Simulation summary

Ti3MoAl4 (C2) by r2SCAN meta-GGA => formation energy -0.32 eV per atom
rhombohedral In2Ga5P7 (No. 160) by MACE-MPA-0+D3(BJ) (machine-learned potential) => shear modulus (Hill average) 36.67 GPa, Young's modulus (Hill average) 95.10 GPa, elastic constant C11 132.9 GPa, elastic constant C12 52.92 GPa, elastic constant C13 46.31 GPa, elastic constant C33 144.5 GPa
orthorhombic ordered Cs0.5K0.5Li2As0.5P0.5 (No. 25) by HSE06 hybrid DFT => lowest optical phonon at the zone centre (negative if imaginary) 49.66 cm⁻¹
NaCl-type indium monotelluride by DFT (PBEsol) => volume 29.2 Å³ per atom [measured: volume = 29.22 Å³/atom (diffraction)]
monoclinic ordered Zr1.5Ti0.5NbN3 (No. 12) by r2SCAN+D3(BJ) => volume 11.1 Å³ per atom
tetragonal LiBTiO4 (No. 82) by DFT (PBEsol) (remark: without LO-TO splitting) => highest zone-center phonon frequency 896 cm⁻¹
tetragonal zirconium silicate (No. 141) by r2SCAN meta-GGA (remark: without LO-TO splitting) => highest zone-center phonon frequency 1012 cm⁻¹ [measured: highest zone-centre phonon = 1008 cm⁻¹ (zircon, tetragonal, Raman spectroscopy)]
NiCu (Pmma) by r2SCAN meta-GGA => formation energy 0.09 eV per atom